DFT results

Compound & Symmetry & Case & Method & Remark & Calculated band gap E_g [eV] & measured \\
\hline
Be1 S3 Te2 Zn4 & R3m & +2% biaxial strain in (101̄0), no Poisson relaxation & r2SCAN meta-GGA & - & 0.79 & - \\
As3 Cu1 Pb2 & Cc & +3% (010) biaxial strain & r2SCAN meta-GGA & - & 0.00 & - \\
anatase TiO2 & I41/amd & +1.5% shear strain between [100] and [001] & mBJ & - & 3.19 & unstrained TiO2 (anatase, I41/amd): band gap 3.2 eV \\
Li1 Rh1 Sn1 Zr1 & F4̄3m & -1.5% (001) biaxial strain & r2SCAN meta-GGA & - & 1.49 & - \\
AlNbO4 & Pnc2 & - & r2SCAN+rVV10 & - & 3.58 & - \\
Mg3Zn3S2Se4 & Cm & +1% uniaxial strain along [010] & revPBE0 & - & 3.79 & - \\
Ba2 La1 O6 Ru1 & P1̄ & -0.5% (100) biaxial strain & TPSSh & not the ground state & 1.46 & - \\
Li2TiO3 & Cmmm & - & HSE06 hybrid DFT & - & 3.68 & - \\
Ga6 In1 P7 & R3m & at p = 2 GPa & TASK & - & 1.99 & - \\
B2 N1 P1 & P4̄m2 & -2% [001] uniaxial strain & r2SCAN+D4 & - & 0.61 & - \\
Ga1 Ni1 Zn1 & Pmmm & - & HSE06 hybrid DFT & - & 0.00 & - \\
Mo5 Ti1 & P2/m & - & HSE06 hybrid DFT & - & 0.00 & - \\